Simulation summary

Ni5Ga3 (space group Cmmm, #65), +2% [100] uniaxial strain; WC; V/N: 11.6 Å^3/atom; vs experimental value: unstrained Ni5Ga3 (Cmmm): volume 11.92 Å³/atom (diffraction)
GeSi2O6 (space group C222, #21); HSE06@PBE; theoretical lowest direct bandgap: 6.601 eV
rhombohedral CsGeCl3 (space group R3m), -0.75% biaxial strain in the (0001) plane; GGA-PBE; V/N: 33.4 Å^3/atom
Sn5SiGe6 (space group P3m1), -3% biaxial strain in the (11-20) plane, other dimensions held; DFT-LDA; average in-plane stress (tensile positive): -4.995 GPa
Ru3Cu (space group Pmm2, #25); r2SCAN meta-GGA; mean density of states in a window of roughly ±0.2 eV centred on E_F: 1.119 states/eV per atom; Fermi-surface average of v_F: 3.029 10⁵ m/s
NaCuCdTe2 (space group P-4m2, #115); GGA-PBEsol; heat of formation: -0.25 eV per atom
TiF2Br2 (space group Cmmm, #65); DFT-LDA; theoretical lowest direct bandgap: 0.440 eV
PbSnO3 (space group P4mm, #99); rev-vdW-DF2; D_calc: 8.879 g cm⁻³; mean NN distance: 2.152 angstrom; cell parameter a: 4.103 angstrom; c lattice constant: 4.155 angstrom; mean first-shell distance at the Sn site: 2.018 angstrom; vs experimental value: PbSnO3 (phase not stated): density 8.1 g/cm³
As4Se3S3, sheet, +2% uniaxial strain along a shortest lattice vector; GLLB-SC; directional harmonic mean hole mass ⟨1/m_h*⟩⁻¹: 0.599 mₑ
WMo2S6 (space group Cm, #8), -0.75% [010] uniaxial strain; PBE+D3(BJ); theoretical lowest direct bandgap: 1.263 eV
InGaAl2N4 (space group Cm, #8), +1% equibiaxial strain in (001); GGA-PBE; electron effective mass: 0.18 mₑ
InB3P4 (space group P-43m), +0.8% uniaxial strain along [111]; CHGNet 0.3.0+D3(BJ) (machine-learned potential); V/N: 14.0 Å^3/atom
Au4C3 (space group R-3m, #166), P = 7.5 GPa; DFT-LDA; mean density of states in a window of roughly ±0.2 eV centred on E_F: 0.428 states/eV per atom
ScBiFe2O6 (space group R3); PBE+U; V/N: 12.0 Å^3/atom
PbGeO3 (space group Pm-3m, #221); GGA-PBEsol; V/N: 11.3 Å^3/atom; vs experimental value: PbGeO3 (R-3): volume 17.08 Å³/atom (293 K, diffraction)
NaCl-type CsCl; GGA-PBE; V/N: 45.0 Å^3/atom; vs experimental value: volume 43.24 Å³/atom (diffraction)
AlTaO4 (space group Cmmm, #65); MACE-MPA-0+D3(BJ) (machine-learned potential); V/N: 10.4 Å^3/atom; vs experimental value: AlTaO4 (C2/m): volume 11.73 Å³/atom (diffraction)
Mo2SiGe3 (space group Pm, #6); PW91; V/N: 15.9 Å^3/atom
rhombohedral BaTiO3 (space group R3m, #160), +1.6% equibiaxial strain in (0001); DFT-LDA; V/N: 12.6 Å^3/atom; vs experimental value: unstrained BaTiO3 (R3m): volume 12.84 Å³/atom (diffraction)
TaNbO5 (space group Pmn21, #31), +1% [001] uniaxial strain; PET-MAD-S 1.6 (machine-learned potential); V/N: 13.9 Å^3/atom
AlBAs2, sheet; RPBE+D3; electron affinity (EA): 3.76 eV
Co4GeSi (space group Pmc21, #26), spin-restricted; GGA-PBEsol; V/N: 10.7 Å^3/atom
Co2FeAl (space group Fm-3m, #225), +1% [001] uniaxial strain; GGA-PBE; net spin moment: 1.25 μ_B/atom; vs experimental value: unstrained Co2FeAl (Heusler, Fm-3m): saturation moment per atom 1.3 μB
CoNiSi4 (space group P4/mmm, #123), +1.5% equibiaxial strain in (001); CHGNet 0.3.0 (machine-learned potential); E(ε) − E(0): 1.716 meV atom⁻¹; average in-plane stress (tensile positive): 0.645 GPa